| Compound | Space group | System | Method | Remark | Result | observed |
|---|---|---|---|---|---|---|
| CoFeB2 | P2_1/m, no. 11 | under uniaxial strain of +1% in the [100] direction | PBE | - | magnetic moment 0.3 μB/atom | - |
| strontium zirconium oxide | Cmcm, no. 63 | (001) in-plane biaxial strain of -0.75% | PBEsol | - | energy relative to the unstrained cell 1.481 meV/atom; mean in-plane stress, positive in tension -2.079 GPa | - |
| Re4SeTe7 | P3m1 | - | rev-vdW-DF2 | - | volume 25 Å³/atom | - |
| monoclinic InGaO3 | C2/m | +1.6% biaxial strain in the (001) plane | HSE06@PBE | - | calculated smallest direct gap 3.156 eV | unstrained InGaO3 (β-Ga2O3 type, C2/m): band gap 3.3 eV (approximate) |
| β-gallium monosulfide | P6_3/mmc, no. 194 | at the lattice parameters of GaSe | r2SCAN+D3(BJ) | - | mean distance to the nearest neighbour 2.385 Å; mean distance from the S site to its 3 nearest neighbours 2.385 Å | - |
| Sr2TiRuO6 | I4/m | +1.6% biaxial strain in the (001) plane, other dimensions held | PBEsol | doubtful: the run may have ended in a false, metastable or unconverged electronic or spin state | shortest distance from Sr to its first shell of neighbours 2.771 Å; longest distance from Sr to its first shell of neighbours 2.795 Å | - |
| MgO | P42/mnm | - | PBEsol | without LO-TO splitting | highest zone-center phonon 608 cm-1 | MgO (rocksalt, Fm-3m): highest zone-centre phonon 396.5 cm⁻¹ (single crystal, 295 K, infrared reflectance) |
| CsCl-type iron monoaluminide | - | (001) in-plane biaxial strain of +2.4% | PBEsol | - | magnetic moment 0.4 μB/atom | - |
| Pd4Ir4GeSi7 | Pm, no. 6 | applied [010]–[001] shear of +3% | r2SCAN | - | mean distance to the nearest neighbour 2.408 Å; shortest distance from Pd to its first shell of neighbours 2.410 Å; longest distance from Pd to its first shell of neighbours 3.038 Å | - |
| osmium diselenide | Pnnm, no. 58 | - | LDA | - | volume 18 Å³/atom | OsSe2 (Pa-3): volume 17.52 Å³/atom (diffraction) |
| Al2InGa3N3Sb3 | P31m | - | r2SCAN | - | volume 20 Å³/atom | - |
| MgSn3O4 | P4mm | - | rev-vdW-DF2 | - | hole mass (harmonic mean over directions) 1.026 m_e | - |
| TiMo2NiSi4 | Pm | -1% uniaxial strain along [100] | SevenNet-0 (machine-learned potential) | doubtful: it relaxed to a cell whose proportions differ from the given one's by over 8% | energy relative to the unstrained cell 0.499 meV/atom; uniaxial stress, positive in tension -1.189 GPa | - |
| InAlO3 | R3m | - | PBEsol | - | volume 11 Å³/atom | - |
| trigonal tellurium | - | - | LDA | - | shear modulus (Hill average) 23.97 GPa; Young's modulus (Hill average) 60.97 GPa; energy relative to the P3121 structure 0.00 meV/atom; Poisson's ratio (Hill average) 0.272 | shear modulus 16.7 GPa (A8), Young's modulus 41.2 GPa (291 K), Poisson's ratio 0.33 (hexagonal) |
| Ga3PAs2 | P6_3mc, no. 186 | - | PBE | - | hole mass (harmonic mean over directions) 0.097 m_e | - |